Calculated properties

## SnMg2Te4 [I-42m]
DFT-PBEsol results
remark: doubtful
static k value: 11

## Au3InO6 [P-1]
DFT-PBEsol results
remark: doubtful: it relaxed to a cell whose proportions differ from the given one's by over 8%
static k value: 13

## rock-salt TlCl [Fm-3m], +1% biaxial strain in the (110) plane
GAM results
static k value: 21
measured: unstrained TlCl (CsCl type, Pm-3m): static permittivity 31.9 (infrared reflectivity oscillator fit)

## anatase-type SnO2, using the ZrO2 cell parameters
DFT-PBEsol results
static k value: 10
measured: unstrained SnO2 (cassiterite, P42/mnm): static permittivity 14 (natural mineral, dielectric-liquid separation method)

## ordered Ge0.5Si0.5O2 [C222_1], biaxial ε_∥ = +1.5%, (010) plane
DFT-PBEsol results
static k value: 5

## CaB2S4 [Cccm]
DFT-PBEsol results
static k value: 9

## Ca2SbH [P4/nmm]
DFT-PBEsol results
remark: doubtful
static k value: 18

## CaLi2GeSe4 [I-42m]
DFT-PBEsol results
remark: doubtful
static k value: 14

## ZnMg2O3 [I4/mmm], biaxial ε_∥ = -0.5%, (100) plane
DFT-PBEsol results
static k value: 13

## Zn2BeMgTe4 [P3m1]
DFT-PBEsol results
static k value: 10

## dolomite (MgCaC2O6), +1.6% strain along [11-20], no Poisson relaxation
DFT-r2SCAN results
static k value: 8
measured: unstrained MgCaC2O6 (dolomite, R-3): static permittivity 6.8

## ordered Ga0.2Al0.8Sb [I-4m2]
DFT-PBEsol results
remark: doubtful
static k value: 15

## La2Si2O7 [P2_1]
DFT-PBEsol results
static k value: 31

## beta-CdUO4, ε_[001] = +0.8%, uniaxial
DFT-r2SCAN results
static k value: 14

## Al2CaS4 [I422], ε_[100] = +1.6%, uniaxial
DFT-PBEsol results
static k value: 13

## Ba2SrS3 [P-3m1]
DFT-PBEsol results
static k value: 14

## KCNS [Pbcm], +2% uniaxial strain along [100]
DFT-PBEsol results
static k value: 6
measured: unstrained KCNS (Pbcm): static permittivity 7.9 (295 K, dielectric measurement at 2 MHz)

## α-AlH3
DFT-PBEsol results
static k value: 13

## ordered GaP0.5As0.5 [Cm], biaxial ε_∥ = +1%, (010) plane
DFT-PBEsol results
remark: doubtful
static k value: 14

## NaSr2Ca2B3N6 [Fmmm]
DFT-PBEsol results
static k value: 15

## UCs2O2Cl4 [C2/m], biaxial ε_∥ = +1.5%, (010) plane
DFT-PBEsol results
static k value: 7

## ordered Ga0.2Al0.8P0.4As0.6 [I-4m2]
DFT-PBEsol results
static k value: 12

## InNaSe2 [R-3m]
DFT-PBEsol results
remark: doubtful
static k value: 17

## Al2CdO4 [P-42m]
DFT-PBEsol results
static k value: 7